Computed values

[DFT (r2SCAN)] NiPtBi2 (P-3m1), (11-20) surface, thickness t = 8.5 Å: calculated bandgap energy = 0.0 eV
[HSEsol] Mg5Zn4 (I4/mmm): calculated bandgap energy = 0.0 eV
[hybrid DFT (HSE06)] MgSc2HfO6 (R3), neutral Sc interstitial, 40-atom cell, from the pure elements (remark: doubtful: it includes the strain energy of another functional's geometry): E_f = 4.2 eV
[DFT (r2SCAN)] Ca4H6BrCl (C2/m): bulk modulus B = 46 GPa
[PBEsol+D3(BJ)] As2OS2 (P1), two-dimensional (2D) nanosheet, layer number N = 1: ionisation energy = 5.6 eV
[DFT (r2SCAN)] IrAg2Zn8 (Immm), (001) surface, thickness t = 17.0 Å: average nearest-neighbor distance ⟨dNN⟩ = 2.572 Å, extent of the slab's atomic coordinates along the surface normal = 16.04 Å, smallest interatomic separation = 2.538 Å
[GAM] RuCo2PtAl4, thin (11-20)-oriented layer, film thickness ~8 Å, {110}-oriented with respect to the parent cubic axes, Ge in place of the outermost Al: work function φ = 4.6 eV
[DFT (PBEsol)] Pd2Al (I4/mmm), (100) surface, 13.2 Å film: surface energy = 2.1 J/m2
[hybrid DFT (HSE06)] Ba3Y4O9 (R3), substitutional lanthanum impurity at the yttrium site (La_Y) (site 2 of 4), 1 of 8 replaced: calculated width of the largest electronic gap close to EF = 4.773 eV, calculated HOMO-LUMO gap = 4.773 eV [measured: undoped Ba3Y4O9 (R3): band gap 5.59 eV (powder, diffuse reflectance)]
[rVV10] titanium(IV) telluride (TiTe2) (P6_3mc) (remark: doubtful): average DOS within approximately ±0.4 eV of the Fermi level = 0.548 states/eV per atom
[r²SCAN+D3(BJ)] ZrTi3Te8 (R-3m): formation enthalpy = -0.9 eV/atom
[DFT (r2SCAN)] Pd2AuSn (P4/mmm), neutral Sn vacancy, 32-atom cell: average DOS within approximately ±0.4 eV of the Fermi level = 0.381 states/eV per atom
[DFT (r2SCAN)] Nb3MoN4 (P-6m2): average DOS within approximately ±0.4 eV of the Fermi level = 0.316 states/eV per atom
[hybrid DFT (HSE06)] HfZr5Ru4 (P4/mmm), (110) surface, thickness t = 6.9 Å: calculated bandgap energy = 0.0 eV
[DFT (PBEsol)] GdMnGe2O7 (Cmme), neutral argon in an interstitial position (Ar_i), 44-atom simulation cell: net spin magnetisation per cell = 44 μB, maximum local spin moment = 6.870 μB
[DFT-LDA] CdZn5Se6 (C222), substitutional iron impurity at the zinc site (Fe_Zn) (site 1 of 3), 1 of 10 replaced (remark: doubtful: it includes the strain energy of another functional's geometry): substitution energy = 2.0 eV